Compound, Space group, System, Functional, Remark, Result, experimental value
amorphous In-Ga-Zn-O (In:Ga:Zn = 2:1:2), -, "O atom (bonded to 1 In, 1 Ga and 2 Zn; 2.85 Å from the defect) at interstitial H (charge -1; as H on metal; nearest metals Zn at 1.8 Å, In at 1.8 Å, Zn at 3.0 Å, Ga at 3.0 Å and In at 3.0 Å)", DFT (r2SCAN), "not checked against measurements; a learned potential made the glass; usually not the lowest form at this charge; includes a lasting rearrangement of the glass; without the cell's charged background, about 0.2 eV higher per unit of positive charge; with the core hole its sign may differ", O 1s XPS binding energy shift (initial-state approximation) referenced to the mean of all O sites in the defect-free film -0.07 eV; defect-induced initial-state shift in the O 1s binding energy of the same atom -0.09 eV, -
amorphous In-Ga-Zn-O (In:Ga:Zn = 3:1:2), -, "O atom (neighbours Ga at 1.95 Å (which has 5 O), In at 2.05 Å (5 O), In at 2.15 Å (6 O), In at 2.35 Å (4 O); 2.9 Å from the defect) at an O vacancy (charge 0; the missing O was bonded to 3 In and 1 Zn; nearest metals Zn at 1.6 Å, In at 1.9 Å, In at 2.5 Å, In at 2.9 Å and In at 3.1 Å)", HSE06 on r²SCAN geometries, such values missed their lab check; a learned potential made the glass; it may ionize in a larger cell, ¹⁷O C_Q 2.54 MHz; asymmetry parameter η of the electric field gradient tensor 0.56, -
aqueous oxidation of the Si-Si bond of SiH(OSiH3)2-SiH3 (a cluster model of silicon's native oxide) by peracetic acid, -, "3 additional explicit water molecules, 1 M etchant, stepwise oxidation", LC-ωPBE-D3(BJ)/SMD//B3LYP-D4, this method missed its lab check, "overall free-energy barrier ΔG‡ (25 °C, largest climb from the reactants or any earlier minimum) 97.7 kJ mol⁻¹; common logarithm of the transition-state theory (TST) rate per bond per second in 1 molar etchant at 25 °C -4.3", -
the reaction CHCHCHCC* → CCHCHCC* + H* on Mo/N-terminated β-Mo2N(001), -, -, harmonic transition-state theory on r²SCAN+rVV10//rev-vdW-DF2, the same calculation in rev-vdW-DF2 missed its lab check on barriers, "lg(k_fwd/s⁻¹) at 200 °C 3.4; lg(k_fwd/s⁻¹) at 300 °C 5.2; lg(k_fwd/s⁻¹) at 400 °C 6.5; 300 °C reverse rate constant per site at unit coverages, log10(k/s⁻¹) 6.6", -
anatase TiO2, I4_1/amd, "Cu incorporated on the Ti sublattice (Cu_Ti), charge -1, spin 1, about D2d symmetry, nucleus: Ti with 6 O at 1.87 to 1.98 Å, 3.74 Å from the atom with the most spin, mean of 4 alike", DD-PBE0 on HSE06 geometries, not checked against measurements, CQ(⁴⁷Ti) -9.18 MHz, -
amorphous Ga2O3 (a-Ga2O3), -, "Ga atom (bonded to 4 O; 3.80 Å from the defect) at an O vacancy holding two H (charge +2; as one H on metal and a hydroxyl; the missing O was bonded to 3 Ga; nearest metals Ga at 1.8 Å, Ga at 1.8 Å, Ga at 2.6 Å, Ga at 3.1 Å and Ga at 3.5 Å)", LAK on r²SCAN geometries, such values missed their lab check; a learned potential made the glass, NQCC C_Q for Ga-71 22.4 MHz, -
"La2O3 (0001) facet (hexagonal phase, hydroxylated with OH, rearranged) after an areal HCl uptake of 0.8 nm⁻²", -, 1.20 nm² surface cell, HSE06//r²SCAN+rVV10, -, "ΔV_vac relative to the unmodified surface, referenced to the bulk-like potential in the slab interior 1.01 eV", -
a Ga dangling bond (backed by two As and one O) near the interface of Al2O3 on cation-terminated In0.5Ga0.5As(001), -, "0.5 Å into the In0.5Ga0.5As from interface 1, the upper cation-terminated (001) face of In0.5Ga0.5As against Al2O3, total charge 0, reaction: Ga• + H2O → Ga-OH + H", hybrid DFT (HSE06), "one path at one site in one model; the dangling bond's spin starts on another atom; the released atom ends up bonded, not free; the reactants have a lower arrangement; not checked against measurements", relative energy of the initial state (zero: separated neutral dangling bond and H2O gas molecule) -0.33 eV, -
"slab model of the orthorhombic Pca21 HfO2 (010) surface (free-standing, 6 cation layers)", -, "polarization along c, NH3 adsorbed on both sides, 1 per side per 26 Å² surface cell", one-shot HSE06 on r²SCAN+rVV10 orbitals and geometries, not checked against measurements; sensitive to the arrangement of H; the k-mesh can miss a band edge, ionisation potential averaged over the two faces 6.05 eV; EA (average of both surfaces) 0.76 eV; theoretical bandgap (counting any surface states) 5.29 eV, -
reaction 5 Al(C2H5)3(g) + TaI5(g) → Ta(s) + 5 Al(C2H5)2I(g) + 5/2 C2H4(g) + 5/2 C2H6(g), -, -, r²SCAN+rVV10//rev-vdW-DF2, "this method missed its lab check, putting depositions too far uphill", "electronic energy change of the reaction, ΔE -1.81 eV; reaction free energy ΔG(T = 200 °C, pi = 1 bar for each gas) -4.60 eV; reaction free energy ΔG(T = 300 °C, pi = 1 bar for each gas) -5.16 eV; reaction free energy ΔG(T = 400 °C, pi = 1 bar for each gas) -5.70 eV", -
freestanding β-phase ZrNCl monolayer with one Zr atom replaced by Re, -, -, rev-vdW-DF2, depends on the cell's size; a carrier spreads over the cell; such values missed their lab check, trap level Et − Ev (+1/0) 1.52 eV; trap depth Ec − Et (+1/0) 0.39 eV; (+1/0) charge transition level relative to the vacuum level -5.36 eV; trap level Et − Ev (0/-1) 2.06 eV; trap depth Ec − Et (0/-1) -0.15 eV; (0/-1) charge transition level relative to the vacuum level -4.82 eV, -
amorphous In-Ga-Zn oxide (In:Ga:Zn = 4:2:3), -, "In atom (bonded to 5 O; 3.23 Å from the defect) at an O vacancy holding one H (charge +1; as H on metal; the missing O was bonded to 1 In, 1 Ga and 1 Zn; nearest metals Ga at 1.8 Å, In at 2.1 Å, Zn at 2.4 Å, In at 3.2 Å and Zn at 3.3 Å)", DFT (r2SCAN), "such values missed their lab check, which had only other elements; a learned potential made the glass; the sign means little, as η is near 1", ¹¹⁵In quadrupolar coupling constant C_Q -135 MHz; asymmetry parameter η of the electric field gradient tensor 0.98, -
Pt (111) surface, Fm-3m, non-reconstructed, LDA on rescaled PBEsol geometries, not checked against measurements, vacuum work function 6.06 eV, "work function = 5.7 eV (fcc, (111) face)"
amorphous In-Ga-Zn-O (In:Ga:Zn = 1:3:6), -, "O vacancy (charge +1; the missing O was bonded to 4 Zn; nearest metals Zn at 1.9 Å, Zn at 2.0 Å, Zn at 2.3 Å, Zn at 2.5 Å and Zn at 2.6 Å)", DFT (r2SCAN), not checked against measurements; a learned potential made the glass; it may ionize in a larger cell; this form is never the stable one in HSE06, "standard deviation of the full EPR spectrum due to In, Ga and H hyperfine splittings 26.9 mT; square root of the second central moment of the full EPR spectrum due to In, Ga and H hyperfine interactions without the nucleus contributing most 18.3 mT; spin PR (fraction of the ~150-atom supercell) 0.109", -
"La-doped m-Hf0.5Zr0.5O2 (P21/c), 12.5 cat% La, with 3.12% compensating O vacancies", -, "in-plane cell vectors of the polar phase's (001) plane scaled by +2% biaxial strain, own orientation of lowest energy, one special quasi-random Hf14Zr14La4O62 cell", DFT-LDA, not checked against measurements, "tr(ε^S)/3 (static, relative) 19.4; low-frequency clamped dielectric constant normal to the film, long and twofold axes in-plane 21.6; orientationally averaged ε∞ 5.04; smallest principal static relative permittivity, strain-clamped 17.0; intermediate principal static dielectric constant (strain-clamped) 19.7; largest principal static dielectric constant at fixed strain 21.6", -
LiTaO3, R3c, "LiNbO3-type structure, in uniaxial strain normal to (0001), lateral lattice held", DFT (r2SCAN), -, Ta-O bond length (most elongated bond of this type) under a tensile strain of 0% 2.068 Å; Ta-O bond length (most elongated bond of this type) under a tensile strain of 1.2% 2.079 Å; Ta-O bond length (most elongated bond of this type) under a tensile strain of 3% 2.098 Å; Ta-O bond length (most elongated bond of this type) under a tensile strain of 6% 2.139 Å; Ta-O bond length (most elongated bond of this type) under a tensile strain of 9% 2.187 Å, -
"(Zn, Ti) co-doped layered hexagonal AlN with 8.33% Zn and 8.33% Ti on the cation sites, layers held flat", -, "zero external stress, random alloy modelled by one Al40Zn4Ti4N48 SQS", DFT (PBEsol), not checked against measurements, total energy relative to the wurtzite structure 142.5 meV per formula unit, -
HF-assisted hydrolysis of the Ge–Ge bond in the germanium cluster model GeH2(GeH3)-GeH3 in aqueous solution, -, "3 extra explicit H2O, [etchant] = 1 M, direct route, no adduct", PBE0-D3(BJ)/SMD//B3LYP-D4, this method missed its lab check; the change with temperature is unreliable; ωB97M-V's barriers for Ge and SiGe are far above those from measured etch rates, common logarithm of the transition-state theory (TST) rate per bond per second in 1 molar etchant at 80 °C -13.6, -
capture of a free electron by vapor-phase Sb(SiH3)3 with dissociation to Sb(SiH3)2⁻ + SiH3, -, -, CCSD(T)//ωB97X-D3(BJ), not checked against measurements, "Eth (thermochemical, 0 K) 0.41 eV", -
the aqueous cleavage of the In-P bond of In(OH)2(H2O)-PH2 (a cluster model of InP) by water (helped by NH3), -, "3 further explicit waters, etchant at 1 mol/L, an alternative to the lowest path found, a path on which the metal first binds the new group", r²SCAN-D4/SMD//B3LYP-D4, "this method missed its lab check; the metal has fewer neighbors than in many solids, so may react far more easily than its film; the metal may hold too few waters; ωB97M-V's barriers on metals are below measured ones", "overall free-energy barrier ΔG‡ (25 °C, largest climb from the reactants or any earlier minimum) 86.6 kJ mol⁻¹", -
SiH3OH* dissociation into SiH3* and OH* on W(110), -, -, RPBE//rev-vdW-DF2, not checked against measurements, reaction energy with each species adsorbed separately 0.09 eV, -
gaseous IrHCl, -, name: chlorohydridoiridium, PBE0-D3(BJ)//ωB97X-D3(BJ), "not checked against measurements; not a one-electron transition, so may not be a spectrum's first strong band", EA_vert 1.67 eV, -
gaseous NC4H8, -, name: the neutral radical of the pyrrolidino ligand, B2GP-PLYP-D3(BJ)//ωB97X-D3(BJ), not checked against measurements, "vertical ionisation energy (VIE) 9.05 eV; ionization energy (adiabatic, cation rearranged) 5.18 eV; EA_vert 0.07 eV; vertical detachment energy of the anion 0.79 eV", -
solid Fe(tmeda)(hfac)2, -, C2/c molecular crystal with 2 formula units in the primitive unit cell, rev-vdW-DF2, -, ρ 1.734 g/cm^3; lattice parameter (unique axis) 14.417 Å, -